Computed values

GePb2C2 (R3m) by SevenNet-0 (machine-learned potential) (remark: doubtful: it includes the strain energy of another functional's geometry) → ΔEf 1.20 eV per atom
NaVO2 (C2/m), on the lattice of NaCrO2 by GGA-PBE → density of states N(E) averaged over approximately EF ± 0.4 eV 0.627 states/eV per atom, largest local magnetic moment (spin contribution) 1.334 Bohr magnetons [experiment: unstrained NaVO2 (C2/m): ordered moment 0.98 μB (powder, for V)]
LuScF6 (P2/m), in the unit cell of YLuF6 by PBE0 → calculated smallest direct gap 8.355 eV
LiNaAsPN4 (I-4), uniaxial strain ε = -0.75% along [001] by GGA-PBEsol → lattice constant a 4.959 Å, c-axis lattice parameter 7.089 Å, crystallographic density Dx 3.655 g/cm^3, mean nearest-neighbour (NN) spacing 1.821 Å, min. N–1NN distance 1.648 Å, d_max from N to its first coordination shell 1.810 Å
W2NbC3 (P63/mmc) by GGA-PBEsol (remark: doubtful: the cells may differ in a second way, such as a distortion that only some of them made, so their differences needn't come from the stated change) → energy relative to the P3m1 ordering with 17% unlike pairs -453.1 meV/atom
Sn8AuPd (C222), at p = 2 GPa by GGA-PBE → d_max from Au to its first coordination shell 2.914 Å, ΔV/V0 -3.356 %
Sr2ZrHfO6 (P4mm) by MACE-MPA-0 (machine-learned potential) → lowest optical phonon frequency at Γ (imaginary shown as negative) 40.48 1/cm
LiPdGa2 (Fm-3m), +0.8% biaxial strain in the (001) plane by AM05 → density of states N(E) averaged over approximately EF ± 0.2 eV 0.236 states/eV per atom, average band velocity magnitude at EF 10.48 10⁵ m/s, energy relative to the unstrained structure 0.336 meV/atom, half-trace of the in-plane stress tensor (compression negative) 0.395 GPa